{"formula": "WSSe", "case": "nanosheet, -2% in-plane biaxial strain", "xc": "r²SCAN", "wavenumber of the lowest-lying optical phonon at the Brillouin zone centre (negative if imaginary) [cm⁻¹]": 205.7}
{"formula": "SiO₂ (silica)", "sg": "C2", "xc": "LDA", "hole effective mass (harmonic mean over directions) [mₑ]": 4.797}
{"formula": "K₂Co₃Ge₅O₁₄", "sg": "P-1", "xc": "r²SCAN", "largest local spin magnetic moment μ_spin [Bohr magnetons]": 2.680}
{"formula": "BaVS3", "sg": "P63/mmc", "case": "+4.5% shear strain between [0001] and [1-100]", "xc": "SevenNet-l3i5 (machine-learned potential)", "ΔE vs. the undeformed cell [meV per atom]": 0.156, "shear stress [GPa]": 0.077}
{"formula": "ordered Hf₀.₂₅Ti₀.₇₅O₂", "sg": "P-42m", "xc": "PBEsol", "me* [mₑ]": 1.81}
{"formula": "B₂NP", "sg": "Cm", "case": "+0.75% (001) biaxial strain", "xc": "MACE-MPA-0 (machine-learned potential)", "ΔE vs. the undeformed cell [meV per atom]": 0.968, "average in-plane stress (tensile positive) [GPa]": 2.301}
{"formula": "FeSb₂ (iron diantimonide)", "sg": "Pnnm", "xc": "TPSS", "remark": "doubtful", "density of states N(E) averaged over approximately EF ± 0.2 eV [states/eV per atom]": 0.323}
{"formula": "WC (tungsten carbide)", "sg": "P6₃mc", "xc": "PBE", "density of states N(E) averaged over approximately EF ± 0.2 eV [states/eV per atom]": 0.422}
{"formula": "In₂Al₂PBi₃", "sg": "Pmm2", "case": "sheared by +1.5% between the [001] and [100] axes", "xc": "PBEsol", "ΔE vs. the undeformed cell [meV per atom]": 0.598, "shear stress [GPa]": 0.405}
{"formula": "Ga3Al5As8", "sg": "P3m1", "case": "P3m1 order with 25% unlike pairs", "xc": "PBEsol+D3(BJ)", "remark": "doubtful: it includes the strain energy of another functional's geometry", "E_f [eV atom⁻¹]": -0.31}
{"formula": "4H diamond (C)", "sg": "P63/mmc", "case": "+1.6% uniaxial strain along [0001]", "xc": "PBEsol", "computed VBM–CBM gap [eV]": 4.52, "experimental value": "unstrained C (diamond, Fd-3m): band gap = 5.47 eV"}
{"formula": "Ni₃Cu₃Sn₂ intermetallic", "sg": "R-3m", "case": "at 7.5 gigapascals", "xc": "r²SCAN", "density of states N(E) averaged over approximately EF ± 0.2 eV [states/eV per atom]": 0.393}
{"formula": "nickel gallium arsenide (Ni₂GaAs)", "sg": "Pmc2₁", "case": "-2% (001) biaxial strain", "xc": "PBEsol", "density of states N(E) averaged over approximately EF ± 0.2 eV [states/eV per atom]": 0.331, "ΔE vs. the undeformed cell [meV per atom]": 5.844, "average in-plane stress (tensile positive) [GPa]": -3.685}
{"formula": "ScOH", "sg": "Fddd", "xc": "r2SCAN+rVV10", "V/N [Å³/atom]": 11.1}
{"formula": "ordered Mg₀.₅Zn₀.₅", "sg": "P-6m2", "case": "+0.75% (0001) biaxial strain", "xc": "PBEsol", "V/N [Å³/atom]": 17.6}
{"formula": "lanthanum lutetium aluminum oxide (LaLuAl₂O₆)", "sg": "R32", "case": "+2% (0001) biaxial strain", "xc": "PBE", "perpendicular strain ε⊥ along the (0001) normal [%]": -0.913}
{"formula": "LiPbN", "sg": "P42/mmc", "case": "at 1.5 GPa", "xc": "PBE", "wavenumber of the lowest-lying optical phonon at the Brillouin zone centre (negative if imaginary) [cm⁻¹]": -78.29}
{"formula": "Co₃Ni₃Cu₂ intermetallic", "sg": "Pmm2", "xc": "PBEsol", "longest Cu–neighbour distance in the first coordination sphere [Å]": 2.524}
{"formula": "NaMn₃O₂F₆", "sg": "P2₁/c", "xc": "r²SCAN", "largest local spin magnetic moment μ_spin [Bohr magnetons]": 3.940}
{"formula": "PbGeH8", "sg": "Amm2", "xc": "LDA", "computed VBM–CBM gap [eV]": 0.00}
{"formula": "ordered InSe₀.₅S₀.₅", "sg": "Pm", "case": "Pm site ordering, fraction of unlike pairs = 61%", "xc": "LDA", "remark": "doubtful: it includes the strain energy of another functional's geometry", "E_f [eV atom⁻¹]": -0.53}
{"formula": "lithium silver arsenide (LiAg₂As)", "sg": "Fm-3m", "xc": "LDA", "density of states N(E) averaged over approximately EF ± 0.2 eV [states/eV per atom]": 0.140}
{"formula": "hexagonal cadmium telluride", "case": "input geometry: Cmc2_1, No. 36", "xc": "WC", "total energy per atom referenced to the wurtzite (B4) structure [meV per atom]": 0.00}
{"formula": "Pb2SnHf3O9", "sg": "P-3m1", "xc": "r²SCAN", "hole effective mass (harmonic mean over directions) [mₑ]": 0.518}